DFT results

Li2PdPb [F-43m] was studied in GGA-PBE, where its mean atomic volume equals 17.4 Å^3/atom. ordered Ga0.5Al0.5Sb [P-4m2] was studied in LDA, where its mean atomic volume equals 28.1 Å^3/atom. Within r2SCAN+rVV10, HgNi2Te3 [P-3m1] is found to have a mean atomic volume of 22.4 Å^3/atom. Within r2SCAN+U, FeNa2O3 [Cc] is found to have a mean atomic volume of 11.5 Å^3/atom. ErLiS2 [R-3m] was studied in rev-vdW-DF2, where its mean atomic volume equals 19.7 Å^3/atom. Within HSEsol, LiBaBr3 [Cmcm] is found to have a mean atomic volume of 27.9 Å^3/atom. Within r2SCAN+D4, AsIrTe [Pmn2_1] is found to have a mean atomic volume of 20.4 Å^3/atom. Within GGA-PBE, La2NaO6Os [P2_1/c] is found to have a mean atomic volume of 13.8 Å^3/atom. Experiment gives it a volume of 13.38 Å³/atom (294 K, diffraction). OsPZr [Pnma] was studied in GGA-PBE, where its mean atomic volume equals 15.5 Å^3/atom. Within r2SCAN+rVV10, C8O5Rb2Si2 [R3] is found to have a mean atomic volume of 13.8 Å^3/atom. Within r2SCAN+rVV10, KNaV2N4 [I-4] is found to have a mean atomic volume of 14.6 Å^3/atom. Fe2Na3O6Pd [C2/m] was studied in r2SCAN+U, where its mean atomic volume equals 10.9 Å^3/atom. OSn [Pca2_1] was studied in optB86b-vdW, where its mean atomic volume equals 19.2 Å^3/atom. When OSn (P4/nmm) is measured, the volume is 18.13 Å³/atom (296 K, diffraction). Within r²SCAN, BaCaTi2O6 [R3m] is found to have a mean atomic volume of 12.3 Å^3/atom. Ba2HfS4 [I4/mmm] was studied in r2SCAN+rVV10, where its mean atomic volume equals 27.2 Å^3/atom. Within GGA-PBE, Al2MgSe4 [R-3m] is found to have a mean atomic volume of 26.6 Å^3/atom.